{"compound": "tetraarsenic trisulfide", "space_group": "R-3m, no. 166", "system": "at 1.5 GPa", "method": "r2SCAN+D3(BJ)", "lattice parameter along the a axis [Å]": 3.617, "cell parameter along the c axis [Å]": 37.47, "density [g/cm3]": 4.644, "mean NN distance [Å]": 2.507, "mean distance between the S site and its first-shell neighbors [Å]": 2.571, "experimental value": "As4S3 (α-dimorphite, Pnma) at ambient pressure: density 3.57 g/cm³ (X-ray density, X-ray diffraction)"}
{"compound": "ZnSnAsSb", "space_group": "R3m, no. 160", "method": "r²SCAN", "lattice parameter along the a axis [Å]": 4.283, "cell parameter along the c axis [Å]": 21.38, "density [g/cm3]": 5.584, "mean NN distance [Å]": 2.601}
{"compound": "Nb6RhNi", "space_group": "Pm-3", "method": "r²SCAN", "lattice parameter along the a axis [Å]": 5.110, "density [g/cm3]": 8.947, "mean NN distance [Å]": 2.625}
{"compound": "tetrarooseveltite (bismuth arsenate)", "method": "r²SCAN", "lattice parameter along the a axis [Å]": 5.096, "cell parameter along the c axis [Å]": 11.70, "density [g/cm3]": 7.605, "mean NN distance [Å]": 1.821, "experimental value": "a = 5.08, c = 11.7 Å (tetragonal), density 7.64 g/cm³ (tetrarooseveltite, scheelite type, from X-ray cell)"}
{"compound": "Ru-Ir compound RuIr", "space_group": "P3m1, no. 156", "method": "r²SCAN", "lattice parameter along the a axis [Å]": 2.693, "cell parameter along the c axis [Å]": 13.24, "density [g/cm3]": 17.56, "mean NN distance [Å]": 2.668}
{"compound": "CuC2N2S2", "space_group": "P-1, no. 2", "method": "r2SCAN+D3(BJ)", "remark": "not the ground state", "lattice parameter along the a axis [Å]": 3.866, "unit-cell parameter b [Å]": 5.426, "cell parameter along the c axis [Å]": 5.997, "density [g/cm3]": 2.540, "mean NN distance [Å]": 1.399, "experimental value": "a = 3.916, b = 5.656, c = 6.068 Å (triclinic chain structure, 295 K, synchrotron powder XRD, on the paper's own axes), density 2.356 g/cm³"}
{"compound": "Ge5Si", "space_group": "P3m1, no. 156", "method": "r²SCAN", "lattice parameter along the a axis [Å]": 3.982, "cell parameter along the c axis [Å]": 9.755, "density [g/cm3]": 4.851, "mean NN distance [Å]": 2.427}
{"compound": "InAlS3 (indium aluminum sulfide)", "space_group": "R3c, no. 161", "system": "-1.5% uniaxial strain along [0001]", "method": "r²SCAN", "lattice parameter along the a axis [Å]": 6.345, "cell parameter along the c axis [Å]": 16.66, "density [g/cm3]": 4.081, "mean NN distance [Å]": 2.422, "shortest Al–neighbor distance in the first coordination shell [Å]": 2.394, "maximum first-shell Al–neighbour separation r_max [Å]": 2.493}
{"compound": "InGa3Al4P8 (indium gallium aluminum phosphide)", "space_group": "R3m, no. 160", "method": "r²SCAN", "lattice parameter along the a axis [Å]": 3.903, "cell parameter along the c axis [Å]": 76.61, "density [g/cm3]": 3.350, "mean NN distance [Å]": 2.374}
{"compound": "La-Ir compound La2Ir", "space_group": "P-3m1, no. 164", "method": "r²SCAN", "lattice parameter along the a axis [Å]": 4.249, "cell parameter along the c axis [Å]": 6.819, "density [g/cm3]": 7.321, "mean NN distance [Å]": 2.869}
{"compound": "Ti-Ru-Rh compound Ti3RuRh2", "space_group": "P4/mmm, no. 123", "method": "r²SCAN", "lattice parameter along the a axis [Å]": 3.105, "cell parameter along the c axis [Å]": 9.099, "density [g/cm3]": 8.529, "mean NN distance [Å]": 2.658, "avg. distance from Ru to its 8 NNs [Å]": 2.656}
{"compound": "HfZr3CN3", "space_group": "Pm-3m, no. 221", "method": "r²SCAN", "lattice parameter along the a axis [Å]": 4.599, "density [g/cm3]": 8.640, "mean NN distance [Å]": 2.300}
{"compound": "In3Al4P7 (indium aluminum phosphide)", "space_group": "R3m, no. 160", "method": "GGA-PBEsol", "lattice parameter along the a axis [Å]": 3.989, "cell parameter along the c axis [Å]": 68.46, "density [g/cm3]": 3.534, "mean NN distance [Å]": 2.399, "shortest In–neighbor distance in the first coordination shell [Å]": 2.493, "maximum first-shell In–neighbour separation r_max [Å]": 2.545}
{"compound": "B3 beryllium selenide", "method": "r²SCAN", "lattice parameter along the a axis [Å]": 5.167, "density [g/cm3]": 4.236, "mean NN distance [Å]": 2.237, "avg. distance from Be to its 4 NNs [Å]": 2.237, "experimental value": "a = 5.148 Å (zinc blende, 298 K), density 4.315 g/cm³ (sphalerite)"}
{"compound": "ScAgSSe", "space_group": "Cm, no. 8", "method": "r²SCAN", "lattice parameter along the a axis [Å]": 6.685, "unit-cell parameter b [Å]": 3.799, "cell parameter along the c axis [Å]": 6.594, "density [g/cm3]": 5.258, "mean NN distance [Å]": 2.640, "β (conventional cell) [deg]": 95.62}
{"compound": "Mg-Zr-Zn compound MgZrZn2", "space_group": "Amm2, no. 38", "method": "GGA-PBEsol", "lattice parameter along the a axis [Å]": 4.269, "unit-cell parameter b [Å]": 3.032, "cell parameter along the c axis [Å]": 10.86, "density [g/cm3]": 5.816, "mean NN distance [Å]": 2.702}
{"compound": "Mo3S3Se2Te", "space_group": "Cm, no. 8", "method": "r2SCAN+D3(BJ)", "lattice parameter along the a axis [Å]": 16.94, "unit-cell parameter b [Å]": 3.275, "cell parameter along the c axis [Å]": 6.783, "density [g/cm3]": 6.154, "mean NN distance [Å]": 2.460, "β (conventional cell) [deg]": 106.2}
{"compound": "BaCaAu2P2 (barium calcium gold phosphide)", "space_group": "C2/m, no. 12", "method": "r²SCAN", "lattice parameter along the a axis [Å]": 7.523, "unit-cell parameter b [Å]": 4.343, "cell parameter along the c axis [Å]": 8.496, "density [g/cm3]": 7.578, "mean NN distance [Å]": 2.760, "avg. distance from P to its 3 NNs [Å]": 2.509}
{"compound": "TlSbF6", "space_group": "C2/m", "system": "+0.5% biaxial strain in the (001) plane", "method": "GGA-PBEsol", "lattice parameter along the a axis [Å]": 8.392, "unit-cell parameter b [Å]": 7.028, "cell parameter along the c axis [Å]": 5.814, "density [g/cm3]": 4.661, "mean NN distance [Å]": 2.020, "shortest Sb–neighbor distance in the first coordination shell [Å]": 1.905}
{"compound": "In3AlSb2As2", "space_group": "R3m", "system": "-1.2% biaxial strain in the (0001) plane", "method": "r²SCAN", "lattice parameter along the a axis [Å]": 4.348, "cell parameter along the c axis [Å]": 43.59, "density [g/cm3]": 5.338, "mean NN distance [Å]": 2.633, "shortest Sb–neighbor distance in the first coordination shell [Å]": 2.750, "maximum first-shell Sb–neighbour separation r_max [Å]": 2.821}
{"compound": "Ca-Ir-Sn compound CaIrSn", "space_group": "P4/nmm, no. 129", "system": "at 6 GPa", "method": "r²SCAN", "lattice parameter along the a axis [Å]": 4.336, "cell parameter along the c axis [Å]": 6.882, "density [g/cm3]": 9.009, "mean NN distance [Å]": 2.787, "shortest Sn–neighbor distance in the first coordination shell [Å]": 2.657, "maximum first-shell Sn–neighbour separation r_max [Å]": 2.657}
{"compound": "In-Cu compound InCu", "space_group": "Cmcm, no. 63", "method": "r²SCAN", "remark": "doubtful: two programs disagree under PBEsol", "lattice parameter along the a axis [Å]": 3.436, "unit-cell parameter b [Å]": 9.763}
{"compound": "Hf-Rh-In compound Hf4RhIn", "space_group": "P4/mmm, no. 123", "method": "r²SCAN", "lattice parameter along the a axis [Å]": 3.251, "cell parameter along the c axis [Å]": 11.55, "density [g/cm3]": 12.67, "mean NN distance [Å]": 2.957}
{"compound": "KIrS2 (potassium iridium sulfide)", "space_group": "R3m, no. 160", "system": "+1.5% uniaxial strain along [0001]", "method": "HSE", "lattice parameter along the a axis [Å]": 3.670, "cell parameter along the c axis [Å]": 20.86, "density [g/cm3]": 6.047, "mean NN distance [Å]": 2.583, "shortest K–neighbor distance in the first coordination shell [Å]": 3.127, "maximum first-shell K–neighbour separation r_max [Å]": 4.027}